With DFT-PBEsol, we obtain for SrO2 (#15) (remark: doubtful: two programs disagree under PBEsol) an average κL at 300 K of 4.514 W/m·K and an isotropic average of the lattice thermal conductivity tensor at 300 K in the absence of isotopic disorder of 4.522 W/m·K.
Calculations on W2SiGe (#10) with DFT-PBEsol yield a vt (polycrystal) of 2.295 km s⁻¹ and a Debye temperature derived from elastic moduli of 312.9 K.
With rigid-ion Morse (force field), we obtain for thortveitite (Sc2Si2O7) a volume of 12 A^3/atom. When it is measured, the volume is 11.47 Å³/atom (diffraction).
With DFT (r2SCAN), we obtain for Na3PO4 (#121) a crystallographic density Dx of 2.522 g cm⁻³, a mean nearest-neighbour distance of 1.827 angstrom, a lattice parameter a of 4.900 angstrom, a lattice parameter c of 8.993 angstrom and a mean bond length between the Na site and its 4 nearest neighbours of 2.289 angstrom.
With SOGGA, we obtain for Ra2LaBiO6 (R-3) (remark: without LO-TO splitting) a highest phonon wavenumber at q = 0 (without LO–TO splitting) of 642 cm-1.
With HSE12, we obtain for Pd3Au (#139) ((100) in-plane biaxial strain of -2.25%) a DOS near EF (about ±0.2 eV) of 0.657 states/eV per atom, an average vF of 4.488 10⁵ m/s, a strain-induced change in total energy of 0.605 meV per atom and a half-trace of the in-plane stress tensor (compression negative) of 0.981 GPa.
With AM05, we obtain for ZnHg3Te4 (#38) (remark: without LO-TO splitting) a highest phonon wavenumber at q = 0 (without LO–TO splitting) of 166 cm-1.
With revTPSS, we obtain for GaAl2N2P (#119) a DOS near EF (about ±0.2 eV) of 0.057 states/eV per atom.
With PBEsol+DMFT, we obtain for Y2Ni4SnSi3 (Amm2) a largest paramagnetic-state d-shell local moment at long times of 0.061 Bohr magnetons, a largest instantaneous d-shell magnetic moment of 0.971 Bohr magnetons and a quasiparticle mass enhancement of 1.166.
Calculations on SiO2 (#4) (at 16 gigapascals) with DFT (r2SCAN) yield a lowest optical phonon frequency at Γ (imaginary shown as negative) of 52.36 cm-1, a mean electronic dielectric constant ε∞ of 2.548 and an isotropically averaged refractive index n(λ → ∞) of 1.596. Experiment gives SiO2 (amorphous) at ambient pressure an electronic permittivity of 2.25. Experiment gives SiO2 (tridymite) at ambient pressure a refractive index of 1.47 (average).
With RPA@r²SCAN, we obtain for WVSiN (#25) a heat of formation of -0.3 eV per atom.
With hybrid DFT (HSE06), we obtain for ThNF (#166) ((0001) in-plane biaxial strain of +0.75%) a lowest optical phonon frequency at Γ (imaginary shown as negative) of 99.59 cm-1.
Calculations on Be4ZnCd3Se8 (#1) with MACE-MPA-0 (machine-learned potential) yield a VRH shear modulus G of 28.05 GPa, a Hill-averaged Young's modulus of 72.68 GPa, a highest Γ-point phonon frequency of the simulation cell of 491.2 cm-1, an E_mix (ref. BeZnSe2 and BeCdSe2, both Pna21) of 4.827 meV per atom, an isotropic Poisson ratio (VRH) of 0.295 and a longitudinal sound velocity vl (polycrystalline) of 4.407 km s⁻¹.
Calculations on Rb2Ga2SiGe (#187) with BEEF-vdW yield a heat of formation of -0.1 eV per atom.
With B3LYP, we obtain for CaMnS2O8 (#12) (remark: without LO-TO splitting) a highest phonon wavenumber at q = 0 (without LO–TO splitting) of 1231 cm-1.
With HISS+SOC, we obtain for AuGa4AlSb6 (P3m1) a volume of 28 A^3/atom.
Calculations on Y2CoRu3P4 (#21) with DFT (r2SCAN) yield a lowest optical phonon frequency at Γ (imaginary shown as negative) of 107.0 cm-1.
With SevenNet-0 (machine-learned potential), we obtain for NbPdAl (#194) (remark: without LO-TO splitting) a highest phonon wavenumber at q = 0 (without LO–TO splitting) of 292 cm-1.
With HISS, we obtain for Ta3Mg (#123) a DOS near EF (about ±0.2 eV) of 0.574 states/eV per atom and an average vF of 4.666 10⁵ m/s.
With DFT-PBEsol, we obtain for K3RbCl4F4 (#38) a static dielectric constant of 8.
With hybrid DFT (HSE06), we obtain for Y2PdSn (#38) (lattice fixed to that of Y2PdGe) a DOS near EF (about ±0.2 eV) of 0.401 states/eV per atom and an average vF of 4.219 10⁵ m/s.
With DFT-PBEsol, we obtain for Rb2AgNbO4 (#82) a mean electronic dielectric constant ε∞ of 3.527, an isotropically averaged refractive index n(λ → ∞) of 1.878 and an optical birefringence (extraordinary minus ordinary) of -0.032.
Calculations on WAl (#2) with DFT (r2SCAN) yield a volume of 15 A^3/atom.
Calculations on CsKZrF6 (#149) with DFT (r2SCAN) yield a lattice parameter a of 6.448 angstrom, a lattice parameter c of 5.788 angstrom, a crystallographic density Dx of 3.005 g cm⁻³, a mean nearest-neighbour distance of 2.200 angstrom, a shortest F–neighbor distance in the first coordination shell of 2.020 angstrom and a longest F–neighbour distance in the first coordination sphere of 2.020 angstrom.
With HSE06+BSE, we obtain for YScIn2N4 (#166) a BSE refractive index at 589 nm of 2.921.
Calculations on TaNb3P3N (#8) with PET-OMAD-S (machine-learned potential) yield a vt (polycrystal) of 3.796 km s⁻¹ and a Debye temperature derived from elastic moduli of 517.5 K.
Calculations on Zn2AsBr (#115) with DFT (r2SCAN) yield a heat of formation of -0.6 eV per atom.
Calculations on Hf4SnPbAs6 (#121) with DFT (r2SCAN) yield a stiffness matrix element C33 of 197.1 GPa, a stiffness matrix element C44 of 24.05 GPa, an isotropic Poisson ratio (VRH) of 0.322, a longitudinal sound velocity vl (polycrystalline) of 4.069 km s⁻¹, a vt (polycrystal) of 2.085 km s⁻¹ and a Debye temperature derived from elastic moduli of 254.2 K.
With rSCAN, we obtain for BaSrAgBi (#216) (at 2 gigapascals) a volume of 33 A^3/atom.
With HSEsol, we obtain for GeSi6C (R3m) (+1.6% uniaxial strain along [1-100]) a volume of 18 A^3/atom.
With DFT (r2SCAN), we obtain for Hf2Pb (#63) a crystallographic density Dx of 13.96 g cm⁻³, a mean nearest-neighbour distance of 3.065 angstrom, a lattice parameter a of 4.018 angstrom, a unit-cell parameter b of 14.36 angstrom, a lattice parameter c of 4.650 angstrom and a mean first-shell distance ⟨R⟩ for the Hf site of 3.225 angstrom.
With HISS, we obtain for CuGePS (#160) a volume of 19 A^3/atom.